DFT results

| formula | symmetry | functional | cell length a [angstrom] | cell length b [angstrom] | lattice constant c [angstrom] | experimental value |
|---|---|---|---|---|---|---|
| samarium scandate (SmScO3) | Pnma | revTPSS | 5.782 | 7.974 | 5.522 | a = 5.762, b = 7.967, c = 5.534 Å (diffraction, on the paper's own axes) |